Computed values

compound	space group	case	theory	remark	result	experiment
Zn6YNaP5	I4mm, No. 107	-	PBE	-	mean atomic volume 19 Å^3/atom	-
AlN	F-43m	-	SevenNet-0+D3(BJ) (machine-learned potential)	-	mean atomic volume 10 Å^3/atom	AlN (P63mc): volume 10.43 Å³/atom (diffraction)
Cd3Pb3S5Se	P3m1	-	r2SCAN	-	density ρ 5.483 g/cm³; average nearest-neighbor distance 2.663 Å; a 4.210 Å; cell length c 23.64 Å; mean Pb-site bond distance (CN = 4) 2.888 Å	-
rutile GeO2	P4_2/mnm, No. 136	+2% uniaxial strain along [001], other dimensions held	rigid-ion Morse (force field)	-	strain energy Es 6.413 meV atom⁻¹; uniaxial stress (tension positive) 10.63 GPa	-
Ti3NiSi4	Pmm2	at 8 GPa	PBE	-	average DOS within approximately ±0.2 eV of the Fermi level 0.562 states/eV per atom	-
GaInCu2O4	P-3m1, No. 164	-	optB88-vdW	-	calculated electronic band gap 0.4 eV	-
NiSi	Pmmn, No. 59	+0.75% biaxial strain in the (001) plane	PET-OMat-S (machine-learned potential)	without LO-TO splitting	maximum zone-center phonon frequency (no LO-TO splitting) 414 cm-1	NiSi (Pnma): highest zone-centre phonon 398 cm⁻¹ (film, Raman scattering at room temperature)
Nb4CN3	R-3m, No. 166	+4.5% shear strain between [0001] and [1-100]	PBEsol	-	average nearest-neighbor distance 2.165 Å; shortest bond length from C to its first coordination sphere 2.166 Å; longest C–X distance (X = first-shell neighbor) 2.175 Å	-
NiRu5Ta2Ti2	P4mm, No. 99	-3.6% uniaxial strain along [100]	PBEsol	-	magnetization M 0.1 μB per atom	-
NiMnSe2	P-3m1, No. 164	at 2.5 GPa	PBEsol	-	magnetization M 0.8 μB per atom	-
ordered CdS0.5Se0.5	P-4m2, No. 115	-	RPBE	-	mean atomic volume 29 Å^3/atom	-
C	Fd-3m, No. 227	-	rVV10	-	Voigt-Reuss-Hill Poisson ratio ν_VRH 0.071; theoretical Vickers hardness (Hv, empirical model) 77.11 GPa; polycrystalline longitudinal sound velocity 17.87 km/s; shear sound speed (polycrystalline) 12.14 km/s; Debye temperature from elastic constants 2199 K	Poisson's ratio 0.07 (diamond, CVD), microindentation hardness 8000 kgf/mm² (diamond, 50 g load), longitudinal speed of sound 18350 m/s (diamond, 293 K), transverse speed of sound 12.3 km/s (diamond, derived from measured elastic constants), Debye temperature 1860 K (diamond, approximate)
VTi2Hf2N5	C2/m, No. 12	+2% biaxial strain in the (001) plane	MACE-MPA-0 (machine-learned potential)	-	strain energy Es 11.69 meV atom⁻¹; average in-plane normal stress (+ tensile, − compressive) 8.722 GPa	-
W3NbS3Se5	Pm, No. 6	-	PBE+D3(BJ)	-	average DOS within approximately ±0.4 eV of the Fermi level 0.249 states/eV per atom	-
H2TaNbO6	R3	-	PBEsol	-	directional harmonic mean hole mass ⟨1/mh*⟩⁻¹ 1.028 m_0	-
ordered Ga0.75Al0.25N	Cmmm, No. 65	-	PBE	-	density ρ 6.433 g/cm³; average nearest-neighbor distance 2.096 Å; a 5.975 Å; unit cell dimension b 8.452 Å; cell length c 2.987 Å; mean Ga-site bond distance (CN = 6) 2.124 Å	-